DFT results

When CuPb₂TeO₆ in I4/m (+2% (001) biaxial strain, out-of-plane dimension fixed) is calculated with SevenNet-l3i5 (machine-learned potential), the strain energy E_s is 8.598 meV atom⁻¹ and the mean in-plane stress σ_∥ (positive = tensile) is 4.904 GPa.
As measured, unstrained AlLaO3 (perovskite) has a band gap of 5.6 eV (d-state bandgap). We ran HSE06@PBE on cubic AlLaO₃ ([110] axis strained uniaxially by +3%) and found that its calculated bandgap energy is 4.79 eV.
When β-Cu2P2O7 in C2/m is calculated with GGA-PBE, the magnetization M is 0.00 μB per atom.
We ran GGA-PBE on Nb₄Zr₂C₃N₃ in P3m1 (+2.4% biaxial strain parallel to (101̄0)) and found that its volume is 11.8 Å3/atom.
We ran GGA-PBE on Nb₂W in P3̄m1 (+0.5% biaxial strain parallel to (0001)) (remark: without LO-TO splitting) and found that its ω_max(Γ) is 213 1/cm.
We ran r2SCAN meta-GGA on CsCl-type RuZr (-1.2% biaxial strain parallel to (001)) (remark: without LO-TO splitting) and found that its ω_max(Γ) is 194 1/cm.
We ran MACE-MPA-0 (machine-learned potential) on Zn₄CuO₅ in R3m and found that its ΔE_f is -1.35 eV atom⁻¹.
When TaCs₃O₈ in I4̄2m is calculated with GGA-PBEsol, the static dielectric constant ε_0 is 9.4.
When HfTa2C3 in P2/m is calculated with LAK, the calculated bandgap energy is 0.00 eV.
We ran PET-OMAD-S (machine-learned potential) on Ru₂Mo₂CN₃ in P3m1 and found that its volume is 10.1 Å3/atom.
Experiment gives AlFe3C (Pm-3m) a = 3.758 Å (CaTiO3 type). When κ-AlFe₃C in Pm3̄m is calculated with GGA-PBEsol, the a-axis length is 3.713 Å, the calculated density is 6.702 g/cm³, the mean NN distance is 2.010 Å, the shortest Fe nearest-neighbour distance is 1.856 Å and the longest Fe–neighbour distance in the first coordination sphere is 1.856 Å.
Experimentally, unstrained BP (F-43m) has a volume of 11.77 Å³/atom (diffraction). When zinc-blende BP in F-43m (-1.5% uniaxial strain along [111]) is calculated with GFN1-xTB (tight binding), the volume is 11.8 Å3/atom.
When Ti₂CN in Pmmn ([010] axis strained uniaxially by +1.6%) is calculated with r2SCAN meta-GGA, the calculated bandgap energy is 0.00 eV.
When Na₇InO₄ in C2/m is calculated with revPBE, the density of states within about 0.4 eV of the Fermi energy is 0.198 states/eV per atom.
We ran GGA-PBE on NiP2S4 in C2/m and found that its volume is 18.7 Å3/atom.
We ran PET-OMat-S (machine-learned potential) on InTa₂C in P6₃/mmc and found that its volume is 15.8 Å3/atom.
We ran GGA-PBE on TlZnScC₂ in P4̄m2 (external pressure of 20 GPa) and found that its volumetric strain is -18.56 %.
We ran DFT-LDA on TiW4Ru5 in P4/mmm (+2.4% biaxial strain in the (001) plane) and found that its density of states within about 0.2 eV of the Fermi energy is 0.908 states/eV per atom.
When NiZrHf₂Si₄ in Pm ([010] axis strained uniaxially by -1%) is calculated with MS2, the density of states within about 0.2 eV of the Fermi energy is 0.513 states/eV per atom.
Measurements on SiO2 (amorphous) find an electronic permittivity of 2.25. Measurements on SiO2 (phase not stated) find a refractive index of 1.55 (average index). We ran GGA-PBE on orthorhombic tridymite (SiO₂) in C222₁ and found that its frequency of the lowest Γ-point optical mode (negative values denote imaginary frequencies) is 43.69 1/cm, its ⟨ε_∞⟩ is 2.188 and its long-wavelength index of refraction (isotropic average) is 1.479.
We ran SevenNet-0 (machine-learned potential) on Pd2Si in Fm-3m (remark: without LO-TO splitting) and found that its ω_max(Γ) is 270 1/cm.
When InNi₂Sb in Fm3̄m is calculated with GGA-PBEsol, the volume is 15.6 Å3/atom.
We ran GGA-PBE on CaCdAsCl in P-6m2 (remark: doubtful) and found that its polycrystalline shear modulus in the Voigt-Reuss-Hill approximation is 12.82 GPa, its E_VRH is 34.54 GPa, its elastic stiffness c11 is 61.30 GPa, its elastic stiffness c12 is 45.90 GPa, its elastic stiffness c13 is 10.14 GPa and its elastic stiffness c33 is 84.41 GPa.
We ran GGA-PBEsol on ordered PbZr₀.₅Ti₀.₅O₃ in Pmm2 (+1.5% biaxial strain parallel to (010)) and found that its volume is 13.8 Å3/atom.
We ran revPBE on TiCrCN in Cm (external pressure of 4.5 GPa) and found that its magnetization M is 0.00 μB per atom.
We ran PET-OMat-S (machine-learned potential) on CdCuAg in Imma ([001] axis strained uniaxially by +0.75%) and found that its volume is 17.5 Å3/atom.
We ran r2SCAN meta-GGA on Al₂GaAs₃ in I4̄m2 and found that its hole conductivity effective mass (directional harmonic mean) is 0.219 m₀, its polycrystalline shear modulus in the Voigt-Reuss-Hill approximation is 46.18 GPa, its E_VRH is 115.0 GPa, its VRH Poisson's ratio is 0.245 and its Vickers hardness (empirical model) is 6.973 GPa.
When Ga₇BP₈ in Pm is calculated with GGA-PBEsol (remark: doubtful), the ⟨ε_∞⟩ is 10.74 and the long-wavelength index of refraction (isotropic average) is 3.277.
We ran DFT-LDA on Ni₂CoB₃ in C2/m (external pressure of 3 GPa) and found that its calculated bandgap energy is 0.00 eV.
When ordered In₀.₅Al₀.₅Sb in P3m1 is calculated with GGA-PBE, the volume is 33.2 Å3/atom.
We ran rigid-ion Morse (force field) on ZrFe₂SrO₆ in P4/mmm (external pressure of 3 GPa) and found that its volume is 11.0 Å3/atom.
We ran SevenNet-0 (machine-learned potential) on MnBaPSb in I4/mmm and found that its volume is 25.7 Å3/atom.